First-principles data

crystal	space group	case	observed	theory	remark	result
HfS2	Pca21	-	-	PET-OMat-S (machine-learned potential)	-	G_VRH 43.55 GPa; E_VRH 113.8 GPa; ν_VRH 0.307; longitudinal wave speed cL in a polycrystal 4.809 km s⁻¹; isotropic aggregate VS 2.538 km s⁻¹; Debye temperature from elastic constants 311.9 K
BaMg3O4	Cmmm	-	-	r²SCAN+rVV10	doubtful: it includes the strain energy of another functional's geometry	E_form -2.61 eV/atom
LuTeF	Cmcm	-	-	rev-vdW-DF2	-	E_form -2.55 eV/atom
TiMo2S6	P-31m	on the lattice of TiSn2S6	-	r²SCAN+rVV10	-	theoretical bandgap 0.00 eV
PbSbAsO6	P312	-	-	GW (G0W0@r²SCAN)	-	theoretical bandgap 4.29 eV
Ba5As2OSe	P4/mmm	on the lattice of Ba5Sb2OSe	-	DFT-HSE06	-	elastic tensor component C33 49.37 GPa; elastic tensor component C44 19.78 GPa; ν_VRH 0.215; longitudinal wave speed cL in a polycrystal 3.433 km s⁻¹; isotropic aggregate VS 2.069 km s⁻¹; Debye temperature from elastic constants 204.2 K
cubic perovskite SrWO3	-	-	-	r²SCAN-L	-	volume 12.8 Å3/atom
ZrTe3Se	Ama2	-	-	DFT-HSE06	-	theoretical bandgap 0.00 eV
α-lithium iodate	-	-	optical gap = 4.0 eV (single crystal, approximate one-photon absorption edge)	HSE06@PBE	-	theoretical bandgap 4.64 eV
Na2TlInBr4	Imma	-	-	DFT-PBEsol	-	E_form -1.22 eV/atom
Bi2Ta2O7	Fd-3m	-	-	TPSS	doubtful: it includes the strain energy of another functional's geometry	E_form -2.01 eV/atom
CaScMn2Ge2	P-3m1	spins up-up-down	-	BEEF-vdW	-	density of states within about 0.4 eV of the Fermi energy 0.786 states/eV per atom; near-EF spin polarization -19.12 %; maximum local spin moment 3.145 μB; relative total energy (ferromagnetic start = 0) 21.29 meV per Mn atom
Co2Ga3	P-3m1	+2% uniaxial strain along [0001]	-	DFT-PBEsol	-	density of states within about 0.2 eV of the Fermi energy 0.843 states/eV per atom; elastic strain energy 4.482 meV/atom; σ (uniaxial, tension positive) 5.271 GPa
Rb2InGaAs2O	Cm	at 1 GPa	-	DFT-r2SCAN	doubtful	conduction-band effective mass 0.30 m_e
W2GaC	R3m	-	-	r²SCAN+SOC	-	density of states within about 0.2 eV of the Fermi energy 0.556 states/eV per atom; ⟨vF⟩ 3.756 10⁵ m/s
BaCuCrAs2	I-4m2	spins 120° spiral	-	AM05	-	total magnetic moment per atom 0.00 Bohr magnetons per atom
MnFePtCo	Imm2	-1.2% uniaxial strain along [100]	-	DFT-PBEsol	-	density of states within about 0.4 eV of the Fermi energy 1.318 states/eV per atom; maximum local spin moment 2.501 μB; elastic strain energy 1.038 meV/atom; σ (uniaxial, tension positive) -2.247 GPa
CdAsP	C2	at 1.5 GPa	-	DFT-r2SCAN	-	d_max from Cd to its first coordination shell 2.944 Å; relative volume change -3.053 %
Au3Bi3Te5Se	Cm	-	-	DFT-PBEsol	without LO-TO splitting	highest Γ-point phonon frequency 157 cm^-1
Hf3Ru4Ge4	Immm	on the lattice of Hf3Ni4Ge4	-	DFT-r2SCAN	-	mean distance to the closest neighbouring atom 2.462 Å; average nearest-neighbor distance at the 10-coordinate Ru site 2.628 Å
NaAlS2	P-3m1	-	-	DFT (LDA)	-	hole eff. mass (directional harmonic avg.) 0.748 m_e; G_VRH 42.73 GPa; E_VRH 106.0 GPa; elastic tensor component C11 149.9 GPa; elastic tensor component C12 46.74 GPa
Co2NiSn	P4/mmm	-	-	PBEsol+DMFT	-	largest local d moment surviving at long times in the paramagnet 0.987 μB; largest instantaneous d-shell moment m_inst 1.621 μB; quasiparticle mass renormalization 2.757
Cu2AgSb	P4/mmm	-	-	DFT-PBEsol	without LO-TO splitting	highest Γ-point phonon frequency 169 cm^-1
KCoGaF6	P312	-	-	PET-OMat-S (machine-learned potential)	-	G_VRH 14.70 GPa; E_VRH 38.78 GPa; ν_VRH 0.319; longitudinal wave speed cL in a polycrystal 4.110 km s⁻¹; isotropic aggregate VS 2.119 km s⁻¹; Debye temperature from elastic constants 281.1 K
Nb2Cu3Al	P6_3/mmc	-	-	DFT-PBEsol	-	total magnetic moment per atom 0.11 Bohr magnetons per atom
Sn6CO2	P-31m	-	-	DFT-PBEsol	-	E_form 0.10 eV/atom
Mg6S2SeTe3	P3m1	-	-	r²SCANh	-	theoretical bandgap 2.67 eV
InYAl2N4	P3m1	-1.5% biaxial strain in the (0001) plane	-	GW (G0W0@PBEsol)	-	theoretical Eg (direct) 2.233 eV
Ba3Ag2P4	C2/m	-	-	DFT-HSE06	doubtful	density of states within about 0.2 eV of the Fermi energy 0.286 states/eV per atom
corundum-type V2O3	R-3c	+1% biaxial strain in the (11-20) plane, other dimensions held	unstrained V2O3 (R-3c): ordered moment = 1.2 μB (for V)	MS-B86bl	-	density of states within about 0.2 eV of the Fermi energy 0.333 states/eV per atom; near-EF spin polarization 100 %; maximum local spin moment 1.918 μB
Co3Ni3Ge2Si4	Pm	+3.38% shear strain between [100] and [010]	-	DFT-r2SCAN	-	density of states within about 0.4 eV of the Fermi energy 0.497 states/eV per atom; elastic strain energy 5.011 meV/atom; τ_shear 4.070 GPa
B20-type manganese monogermanide	-	spins parallel	MnGe (B20 cubic, P213): ordered moment = 1.83 μB (for Mn, 10 K, neutron powder diffraction)	DFT-r2SCAN	-	density of states within about 0.2 eV of the Fermi energy 0.462 states/eV per atom; near-EF spin polarization -14.46 %; maximum local spin moment 2.748 μB